Simulation summary

With PET-MAD-S 1.6 (machine-learned potential), we obtain for SrZnSi in I41md a compression modulus of 54 GPa. Calculations on Cs3TaS2Se2 in Fmm2 with r2SCAN meta-GGA yield a V/N of 39.5 Å³ per atom. Calculations on MgCdZnSe3 in No. 156 with HSE06 hybrid DFT yield a theoretical density of 4.649 g/cm3, a mean NN distance of 2.535 angstrom, an a-axis lattice constant of 4.193 angstrom, a lattice parameter c of 10.30 angstrom and an average of the 4 shortest interatomic distances from the Cd site of 2.626 angstrom. With PET-MAD-S 1.6 (machine-learned potential), we obtain for Ag2CdGeS2Se2 in C2 a VRH shear modulus G of 13.94 GPa, a Young's modulus (Voigt–Reuss–Hill average) of 38.29 GPa, a highest zone-center phonon frequency of the computed cell of 347.5 cm-1, a polycrystalline Poisson's ratio ν (Hill average) of 0.373, a longitudinal wave velocity of the polycrystalline aggregate of 3.616 km s⁻¹ and a polycrystalline shear wave velocity of 1.627 km s⁻¹. With HSE06 hybrid DFT, we obtain for beta-Ga2O3 in C2/m (+2.4% biaxial strain in the (100) plane) a calculated energy band gap of 4.02 eV. Measurements on unstrained Ga2O3 (C2/m) find a band gap of 4.85 eV (300 K). Calculations on Cs2Ba2AsSb in No. 99 (2 GPa) with r2SCAN+D4 yield a frequency of the lowest Γ-point optical mode (negative values denote imaginary frequencies) of 31.84 cm-1. Calculations on Sn2TiS3Se3 in P3m1 with r2SCAN+rVV10 yield a V/N of 23.5 Å³ per atom. Calculations on Ta2CrIr in No. 123 (4 GPa) with HSE06 hybrid DFT yield a calculated energy band gap of 0.00 eV. Calculations on Hf2V3Mn in No. 166 with HSE06 hybrid DFT yield a mean density of states in a window of roughly ±0.2 eV centred on EF of 0.790 states/eV per atom, a VRH shear modulus G of 60.99 GPa, a Young's modulus (Voigt–Reuss–Hill average) of 164.3 GPa, an elastic modulus C11 of 279.4 GPa, an elastic modulus C12 of 128.1 GPa and an elastic modulus C13 of 124.1 GPa. With HSE06 hybrid DFT, we obtain for FeRuRhGe in F-43m a frequency of the lowest Γ-point optical mode (negative values denote imaginary frequencies) of 199.7 cm-1. Calculations on GeTiO4 in No. 65 with PET-OMAD-S (machine-learned potential) yield a VRH shear modulus G of 110.0 GPa, a Young's modulus (Voigt–Reuss–Hill average) of 282.9 GPa, a polycrystalline Poisson's ratio ν (Hill average) of 0.286, a longitudinal wave velocity of the polycrystalline aggregate of 8.428 km s⁻¹, a polycrystalline shear wave velocity of 4.617 km s⁻¹ and a Debye temperature from elastic wave velocities of 713.9 K. Calculations on V2CN in P3m1 with HSE06 hybrid DFT yield a ΔEf of -0.79 eV/atom. Calculations on VWB4 in No. 71 with HSE06 hybrid DFT yield a calculated energy band gap of 0.00 eV. Calculations on Cu2InGaSe2S2 in No. 42 ([010] axis strained by -2.25%, remaining dimensions unchanged) with HSE06 hybrid DFT yield a calculated Eg^dir of 1.199 eV. When Cu2InGaSe2S2 (alloy, I-42d) is measured, the band gap is 1.56 eV (nanostructure, 295 K, optical absorption). With PBEsol+D3(BJ), we obtain for CdMg3S4 in No. 25 a frequency of the lowest Γ-point optical mode (negative values denote imaginary frequencies) of 56.38 cm-1, a ⟨ε∞⟩ of 4.580 and a mean long-wavelength refractive index of 2.140. Calculations on YScIn2N4 in No. 119 with B1WC yield a calculated energy band gap of 2.10 eV. With HSE06+D3, we obtain for nitrogen in No. 20 (remark: doubtful: two programs disagree under rVV10) an a-axis lattice constant of 4.113 angstrom, a lattice parameter c of 6.593 angstrom, a shortest center-to-vertex distance in the N coordination polyhedron of 1.102 angstrom and a longest center-to-vertex distance in the N coordination polyhedron of 1.102 angstrom. Calculations on K2SrMgBi2 in P-4m2 with GGA-PBEsol yield a ΔEf of -0.57 eV/atom. With PET-OMat-S (machine-learned potential), we obtain for chalcopyrite copper gallium diselenide in No. 122 ((100) biaxial strain, ε = -0.5%) a strain-induced change in total energy of 0.283 meV atom⁻¹ and an average in-plane stress (σxx + σyy)/2 (tensile > 0) of -0.391 GPa. Calculations on orthorhombic Sb2Se3 in Pnma (+1% uniaxial strain along [001]) with rVV10 yield a frequency of the lowest Γ-point optical mode (negative values denote imaginary frequencies) of 13.07 cm-1. Calculations on CdZn4O5 in No. 139 with MACE-MPA-0 (machine-learned potential) yield an elastic modulus C44 of 64.07 GPa, a polycrystalline Poisson's ratio ν (Hill average) of 0.345, a longitudinal wave velocity of the polycrystalline aggregate of 5.763 km s⁻¹, a polycrystalline shear wave velocity of 2.802 km s⁻¹ and a Debye temperature from elastic wave velocities of 421.8 K. Calculations on scandium(III) sulfide in No. 167 with RS-DDH yield a calculated Eg^dir of 2.761 eV. When Sc2S3 (Fddd) is measured, the optical gap is 2.53 eV (at an unstated temperature, by diffuse reflectance, on a powder). With GGA-PBEsol, we obtain for Sr3Ti2HfO9 in No. 164 an elastic modulus C33 of 300.8 GPa, an elastic modulus C44 of 118.1 GPa, a polycrystalline Poisson's ratio ν (Hill average) of 0.248, a longitudinal wave velocity of the polycrystalline aggregate of 7.294 km s⁻¹, a polycrystalline shear wave velocity of 4.221 km s⁻¹ and a Debye temperature from elastic wave velocities of 602.0 K. Calculations on Sc2Co3Al in No. 166 with MS-B86bl yield a ΔEf of -0.36 eV/atom.